DFT results

| Crystal | Space group | System | observed | Method | Remark | Bulk modulus B [GPa] |
|---|---|---|---|---|---|---|
| Co3 Ta4 | P6/mmm | - | - | MACE-MPA-0 (machine-learned potential) | - | 217 |
| C1 N1 Ta1 W1 | P3m1 | - | - | PET-MAD-S 1.6 (machine-learned potential) | doubtful: it relaxed to a cell whose proportions differ from the given one's by over 8% | 318 |
| Ag1 Br1 Ga2 S3 | Cm | fixed AgGa$_{2}$S$_{3}$I cell | - | PBEsol | - | 32 |
| Hf2 Mn2 Zn1 | Immm | - | - | SevenNet-l3i5 (machine-learned potential) | doubtful: it relaxed to a cell whose proportions differ from the given one's by over 8% | 170 |
| Bi2 Ga1 Mg1 Mn4 Pd8 | C2/m | - | - | PBEsol | - | 127 |
| Ag2Te | Cmcm | - | Ag2Te (monoclinic beta-Ag2Te, P21/c): bulk modulus = 66.48 GPa (powder, 300 K, high-pressure XRD) | LDA | doubtful: it relaxed to a cell whose proportions differ from the given one's by over 8% | 43 |
| In1 Sr2 Te4 Y1 | P2/m | - | - | PBEsol | - | 36 |
| Co4 Ni1 Pt3 | Cm | - | - | MACE-MPA-0 (machine-learned potential) | - | 224 |